Ba3Bi2O7 (I4/mmm), +2% isotropic strain within the (001) plane / WC / density of states within about 0.4 eV of the Fermi level 0.153 states/eV per atom
Ca2ScNbO6 (P4/mmm) / PET-OMat-S (machine-learned potential) (remark: without LO-TO splitting) / highest zone-center phonon frequency 778 cm⁻¹
Fe5PtPd4 (Cmmm) / MACE-MPA-0 (machine-learned potential) (remark: without LO-TO splitting) / highest zone-center phonon frequency 206 cm⁻¹
V3C (Pmmn) / DFT-r2SCAN (remark: doubtful) / energy relative to the Cmcm structure 28.03 meV/atom
La4SbP2S (P2/m) / DFT-PBEsol / lowest optical phonon at the zone centre (negative if imaginary) 79.09 cm⁻¹
Ti4CoNi3 (P-1), P-1 site ordering, fraction of unlike pairs = 38% / r²SCAN+rVV10 / volume 13 Å³ per atom
TiWS2Se2 (P-3m1), +1% biaxial strain in the (0001) plane / optB88-vdW / density of states within about 0.4 eV of the Fermi level 0.303 states/eV per atom
LiTaRuSi (F-43m) / DFT-HSE06 / calculated smallest direct gap 2.288 eV / hole mass (harmonic mean over directions) 0.543 m_e
TaAu2Pd (Pmmn) / DFT-r2SCAN / volume 17 Å³ per atom
Ir3In4 (R-3m) / DFT (LDA) / density of states within about 0.2 eV of the Fermi level 0.466 states/eV per atom
Pt7Ni4 (P-1), -1% isotropic strain within the (010) plane / MEAM (force field) / energy relative to the unstrained cell 2.541 meV/atom / mean in-plane stress, positive in tension -3.013 GPa
Sr3MoO6 (C2/m), -2.25% uniaxial strain along [010], other dimensions held / DFT-HSE06 / calculated band gap 3.7 eV
C5As4 (R3c) / BEEF-vdW / mean electron effective mass 1.81 electron masses
SnTiMoSe6 (P3m1), lattice fixed to that of SnZrMoSe6 / r²SCAN+rVV10 / mean distance to the nearest neighbour 2.619 Å / mean distance from the Ti site to its 6 nearest neighbours 2.583 Å
USb2 (P4/nmm) / MACE-MPA-0 (machine-learned potential) (remark: not the ground state) / shear modulus (Hill average) 31.03 GPa / Young's modulus (Hill average) 81.99 GPa / elastic constant C11 121.3 GPa / elastic constant C12 82.76 GPa / elastic constant C13 41.23 GPa / elastic constant C33 120.8 GPa
VAu3 (P6_3/mmc) / MACE-MPA-0 (machine-learned potential) (remark: not the ground state) / formation energy 0.0 eV per atom
alpha-PbO2-type GeO2 (Pbcn), -1% biaxial strain in the (010) plane / MS-B86bl / volume 9 Å³ per atom [expt.: unstrained GeO2 (P42/mnm): volume 9.26 Å³/atom (diffraction)]
TaCoNiAl5 (Pmm2) / SCAN (remark: doubtful: it includes the strain energy of another functional's geometry) / formation energy -0.4 eV per atom
CsRb3S2 (P-4m2) / DFT-PBEsol / elastic constant C13 10.51 GPa / elastic constant C33 30.22 GPa / elastic constant C44 5.84 GPa / Poisson's ratio (Hill average) 0.314 / longitudinal speed of sound in a polycrystal 2.891 km/s / transverse speed of sound in a polycrystal 1.506 km/s
Co6NiTa2V2 (P3m1) / BEEF-vdW / density of states within about 0.4 eV of the Fermi level 1.005 states/eV per atom
CsGeSb (P6_3mc) / DFT-r2SCAN / mean electron effective mass 0.25 electron masses
TaMo2Si3C6 (P3m1) / DFT-r2SCAN / calculated band gap 0.0 eV
Ba4Se3 (R-3m) / DFT-PBEsol / lowest optical phonon at the zone centre (negative if imaginary) 32.70 cm⁻¹
CaCdMo2O8 (I-4), on the lattice of SrCaMo2O8 / DFT-HSE06 / calculated smallest direct gap 4.130 eV / median energy of the optical transitions 8.615 eV